Simulation summary

LDA run on body-centered cubic V finished: lattice constant a = 2.926 Å; vs lab value: a = 3.027 Å (polycrystal, grazing-incidence X-ray diffraction)
optB88-vdW run on MnGeP2 chalcopyrite finished: formation energy = -0.1 eV/atom
revPBE run on α-P4S3 in No. 62 (remark: it relaxed far from the starting structure) finished: formation energy = -0.2 eV/atom; vs lab value: formation enthalpy -37 kcal/mol (298 K)
HSE06 run on orthorhombic Sr2Bi2O5 in No. 62 finished: theoretical least direct gap = 3.34 eV
HSEsol run on α-Mg3Bi2 in P-3m1 finished: lattice constant a = 4.636 Å, lattice constant c = 7.311 Å; vs lab value: a = 4.654, c = 7.388 Å (synchrotron powder XRD)
OFR2 run on NaCl-type CaTe finished: theoretical band gap = 1.7 eV; vs lab value: optical gap 4.1 eV
HSEsol run on hexagonal close-packed Zn finished: Debye temperature = 353 K; vs lab value: Debye temperature 327 K (low-temperature value)
G0W0 from r2SCAN run on orthorhombic Ca10Ge16B6O51 in No. 32, on the r2SCAN structure finished: theoretical least direct gap = 6.20 eV
HSEsol run on terbium iron garnet (Tb3Fe5O12) finished: volume = 12 Å³/atom; vs lab value: volume 12.02 Å³/atom (diffraction)
PBE0 run on α-MgH2 in P42/mnm, on the r2SCAN structure finished: theoretical band gap = 5.6 eV
HSE06+D3 run on hexagonal LuMnO3 in No. 185 finished: theoretical band gap = 2.7 eV; vs lab value: band gap 1.1 eV (single crystal, onset of optical conductivity)
HSE06 run on orthorhombic Cd4P2I3 in No. 61 finished: volume = 30 Å³/atom; vs lab value: volume 28.83 Å³/atom (diffraction)